compound	space group	measured	theory	average volume per atom [Å³ per atom]
potassium isocyanate	Pnma, No. 62	-	r2SCAN	19.6
PtGa2Se4	I4/m	-	r2SCAN+rVV10	23.4
Y3Ru2Si3	Cmcm, No. 63	-	r2SCAN	19.3
NaNbO2F2	P21/c, No. 14	-	r2SCAN+rVV10	12.9
ordered Na0.5Li0.5N3	P-4, No. 81	-	r2SCAN	13.4
Y2AsS	R-3m, No. 166	-	r2SCAN	22.9
LiSiF5	C2/c	-	r2SCAN+rVV10	10.4
CaRh6Si3B	P-6m2, No. 187	-	r2SCAN	13.8
Sr3P4	Fdd2, No. 43	volume 25.90 Å³/atom (diffraction)	r2SCAN	26.1
CoSe2Cl2	P2/m, No. 10	-	r2SCAN+rVV10	21.5
AgHgAuS2	P-1, No. 2	-	r2SCAN+rVV10	22.7
ScZrN	R3m, No. 160	-	r2SCAN	16.1
BiClF2	R3m	-	optB86b-vdW	18.4
Y2C2S	C2/m, No. 12	-	r2SCAN	16.9
Ba2TeO5	P4/mmm, No. 123	-	HSE06	17.8
Ba3B6O11F2	P21, No. 4	volume 12.03 Å³/atom (296 K, diffraction)	r2SCAN	12.1
Li4Se	I41/amd, No. 141	-	r2SCAN	20.5
AcSn4	Cmmm, No. 65	-	r2SCAN	29.4
Ba4Pd3Si5	R3, No. 146	-	PBEsol	24.3
CaPb2F6	Immm, No. 71	-	PBEsol	15.8
Ba3In2O5F2	I4/mmm, No. 139	-	HSE06	16.7
FePdH	R3m, No. 160	-	r2SCAN	9.8
BaPbSn	P3m1	-	r2SCAN	37.1
Li2Hg3	P4/mbm, No. 127	-	PBEsol	18.9
Cd3Po2Se	Imm2, No. 44	-	r2SCAN	35.0
Rb3Au7	Cmmm, No. 65	volume 26.89 Å³/atom (diffraction)	PBEsol	26.8
CoSn3PO4	R3m	-	r2SCAN+rVV10	14.2
Pb6B10O21	P-1, No. 2	volume 12.25 Å³/atom (diffraction)	r2SCAN	12.4
TiTcAl6	P4/mmm, No. 123	-	r2SCAN	15.0
Tl2Se2S	Cmc21, No. 36	-	r2SCAN+rVV10	28.3
NaH	F-43m	NaH (Fm-3m): volume 14.53 Å³/atom (diffraction)	r2SCAN+rVV10	17.3
TaWTe	P4/nmm, No. 129	-	r2SCAN+rVV10	20.6